DFT results

| Crystal | Symmetry | System | Theory | Remark | Result | experimental value |
|---|---|---|---|---|---|---|
| TaSi2 | I4/mmm | - | RPBE | - | DOS within ~0.2 eV of E_F 0.281 states/eV per atom; ⟨v_F⟩ 7.569 10⁵ m/s | - |
| rocksalt MnO | - | (001) face, film thickness 11.1 Å | LDA | not the ground state | net magnetic moment μ 2.44 μB/atom | - |
| ZrMoS3Te | P3m1 | neutral Te-on-Mo antisite, 24-atom cell, from the pure elements | LDA | doubtful: it includes the strain energy of another functional's geometry | ΔE_f 4.88 eV | - |
| TaNbS4 | P2/m | 2D slab, thickness 1 layer | RPBE | - | DOS within ~0.2 eV of E_F 0.489 states/eV per atom | - |
| Ge2SiC | R3m | (11-20) surface, 7.1 Å film | LDA | - | work function 4.65 eV | - |
| W2Se3Te | C2/m | 2D slab, 2-layer | r2SCAN+D3(BJ) | - | average nearest-neighbor distance 2.562 Å; height difference Δz between the highest and lowest atoms 10.36 Å; average spacing between adjacent layers 6.952 Å | - |
| Zr2MoWO10 | Cm | - | HSE06 | doubtful: it includes the strain energy of another functional's geometry | ΔH_mix relative to ZrMoO5 (Pm) and ZrWO5 (Pm) 1.445 meV per atom | - |
| CrSbS3 | P3m1 | sheet, 2 layers | LDA | - | net magnetic moment μ 0.60 μB/atom | - |
| SbOBr | P4/nmm | sheet, 2 layers | HSE06 | - | calculated smallest direct gap 3.113 eV | - |
| Ge3C | Cm | Al substituting for Ge (site 7 of 9), 3.7% Al | RPBE | - | calculated occupied-unoccupied gap 0.000 eV | - |
| Al2CO | Ima2 | (100) surface, 7.9 Å film | LDA | doubtful: it includes the strain energy of another functional's geometry | surface energy per unit area 1.74 J m-2 | - |
| MgSn3O4 | Pmm2 | 2D slab, 2-layer | r2SCAN+rVV10 | - | calculated smallest direct gap 1.787 eV | - |
| AlBN2 | Cm | S on the N site (site 5 of 6), substituted fraction x = 1/18 | rev-vdW-DF2 | - | calculated largest energy gap near the Fermi level 1.144 eV; calculated occupied-unoccupied gap 0.000 eV | - |
| Sn3Ge3Si4 | R3m | - | GFN1-xTB (tight binding) | - | bulk modulus B_0 66 GPa | - |
| HfSiO4 | Cmmm | - | PBE | - | volume per atom 10.4 Å^3/atom | HfSiO4 (I41/amd): volume = 10.73 Å³/atom (diffraction) |
| rock-salt HfN | Fm-3m | - | HSE03 | - | calculated band gap E_g 0.00 eV | band gap = 0 eV (a metal, no gap) |